When GeS (Pnma) is measured, the volume is 20.54 Å³/atom (diffraction).
Q: What does r2SCAN+D4 give for GeS (space group C2/m)?
A: The V/N is 23.9 Å³ per atom.